According to PBEsol, perovskite neodymium scandate has a bulk modulus B0 of 173 GPa.
At the PBEsol level, CsGdHgSe3 (space group Cmcm) shows a cell parameter a of 4.243 Å, a b of 15.867 Å and a length of lattice vector c of 10.985 Å. In the lab, it shows a = 4.238, b = 15.73, c = 11.011 Å (153 K, diffraction, on the paper's own axes).
At the revTPSS level, Tb3Fe5O12 (space group Ia-3d) shows an atomic volume of 11.8 Å³/atom. In the lab, Tb3Fe5O12 (Ia-3d) shows a volume of 12.02 Å³/atom (diffraction).
At the r2SCAN0 level, NaBO2 (sodium metaborate) (space group R-3c) shows a calculated direct gap Eg^dir of 7.20 eV.